Computed values

SG4 predicts that AuIn₃As₂Se₂ (P-4m2, tetragonal) has a volume of 28 Å³ per atom.

r²SCAN gives Hf₃Pt (Cmcm, orthorhombic) a volume of 21 Å³ per atom.

MACE-MPA-0 (machine-learned potential) gives HfTiPt₂Cu₂In₂ (I-4, tetragonal) a volume of 18 Å³ per atom.

GGA-PBEsol gives Zr₆MoWN₁₂ (Cm, monoclinic) (uniaxial [010] strain of +1%) a volume of 12 Å³ per atom.

B3PW91 predicts that NaLaIn₂Cl₆ (R3, rhombohedral) has a volume of 33 Å³ per atom.

PET-OMat-S (machine-learned potential) gives Pt2NiAl3 (P-4m2) (at 12 GPa) a volume of 16 Å³ per atom.

HSE gives Sc₄PdAg₃ (P4/mmm, tetragonal) a volume of 20 Å³ per atom.

SOGGA11 gives NpRu2 (Fd-3m) a volume of 16 Å³ per atom. Experiment gives it a volume of 17.20 Å³/atom (diffraction).

GGA-PBEsol gives ScTi₂FeO₆ (R3, rhombohedral) a volume of 10 Å³ per atom.

PET-OMat-S (machine-learned potential) gives Nb₂TaSiGe₅ (C2, monoclinic) ((001) biaxial strain, ε = +2.4%) a volume of 17 Å³ per atom.

SCAN gives CsCl-type TiRu (uniaxial [111] strain of +1.5%) a volume of 14 Å³ per atom. In experiments on unstrained TiRu (Pm-3m), the volume is 14.42 Å³/atom (diffraction).

GGA-PBEsol gives Ba₃CaRu₂O₉ (P-3m1, trigonal) a volume of 13 Å³ per atom. Experiment gives Ba3CaRu2O9 (P63/mmc) a volume of 14.64 Å³/atom (diffraction).

rMS-RPBEl predicts that In₃GaPAs₃ (P3m1, trigonal) ((0001) biaxial strain, ε = -0.75%) has a volume of 27 Å³ per atom.

r2SCAN+D3(BJ) gives HfSbTe4 (P2/m) a volume of 32 Å³ per atom.

r²SCAN predicts that TlVF₈ (Amm2, orthorhombic) has a volume of 13 Å³ per atom.

r²SCAN gives FeCoAl (I4mm, tetragonal) (remark: doubtful) a volume of 12 Å³ per atom.

r²SCAN gives CdZn₃Se₄ (P-4m2, tetragonal) a volume of 24 Å³ per atom.

GGA-PBEsol predicts that Mg₂ZnHgSSe₃ (Pm, monoclinic) (P = 2 GPa) has a volume of 24 Å³ per atom.

r2SCAN+rVV10 predicts that MnNiP (P4/nmm, tetragonal) (remark: doubtful) has a volume of 12 Å³ per atom.

rev-vdW-DF2 gives AuCl₃ (P2₁/c, monoclinic) a volume of 26 Å³ per atom. In the lab, AuCl3 (P21/c) shows a volume of 26.81 Å³/atom (diffraction).

HSE gives La6AgAuO12 (C2/m) a volume of 15 Å³ per atom.

PET-MAD-S 1.6 (machine-learned potential) predicts that Ag₂InAsS₄ (Fmm2, orthorhombic) has a volume of 24 Å³ per atom.

r2SCAN+D4 gives COS (R3m, rhombohedral) a volume of 20 Å³ per atom.

r²SCAN gives Hf₅AlRh₄ (P4/mmm, tetragonal) (P = 3 GPa) a volume of 17 Å³ per atom.